Benchmark for C7H7IO2 (P21)

Volume. Calculations give 10.73 Å³/atom with r2SCAN+rVV10. In the lab it is 11.29 Å³/atom (100 K, diffraction).